DFT results

## cubic Au$_2$GaSc (space group Fm$\bar{3}$m)
r2SCAN results
G-modulus: 12 GPa
modulus of elasticity: 34 GPa

## hexagonal As$_3$Ba$_2$Cu$_3$K (space group P$\bar{6}$2m)
r2SCAN+rVV10 results
G-modulus: 33 GPa
modulus of elasticity: 83 GPa

## YZrAsSe (space group R3m)
r2SCAN results
G-modulus: 46 GPa
modulus of elasticity: 119 GPa

## orthorhombic FePV (space group Pnma)
r2SCAN results
G-modulus: 138.3 GPa
modulus of elasticity: 345 GPa

## ReTc3 (space group P63/mmc)
r2SCAN results
G-modulus: 137 GPa
modulus of elasticity: 362 GPa

## tetragonal Re$_2$Si$_6$Zr (space group I4/mmm)
r2SCAN results
G-modulus: 114 GPa
modulus of elasticity: 287 GPa

## orthorhombic CdLi$_2$S$_4$Sn (space group Pmn2$_1$)
r2SCAN+rVV10 results
G-modulus: 16 GPa
modulus of elasticity: 42 GPa

## KCo4Be2As2 (space group P4/mmm)
r2SCAN results
G-modulus: 42 GPa
modulus of elasticity: 103 GPa

## tetragonal KP$_2$Ru$_2$ (space group I4/mmm)
r2SCAN results
G-modulus: 35 GPa
modulus of elasticity: 86 GPa

## KHgF3 (space group Pnma)
r2SCAN+rVV10 results
G-modulus: 12 GPa
modulus of elasticity: 33 GPa

## LaPtP (space group P63/mmc), no spin
r2SCAN results
G-modulus: 50 GPa
modulus of elasticity: 132 GPa

## trigonal B$_2$IrOsRe$_2$ (space group P3m1), no spin
r2SCAN results
G-modulus: 233 GPa
modulus of elasticity: 580 GPa

## tetragonal Ga$_4$Sr (space group I4/mmm)
r2SCAN results
G-modulus: 32 GPa
modulus of elasticity: 81 GPa

## CCTO (calcium copper titanate)
r2SCAN results
G-modulus: 123 GPa
modulus of elasticity: 312 GPa
expt.: Young's modulus = 256 GPa (powder, instrumented indentation)

## KRh2Sb2 (space group I4/mmm), no spin
r2SCAN results
G-modulus: 23 GPa
modulus of elasticity: 59 GPa

## rhombohedral RuSrZn$_2$ (space group R$\bar{3}$m), no spin
r2SCAN results
G-modulus: 33 GPa
modulus of elasticity: 86 GPa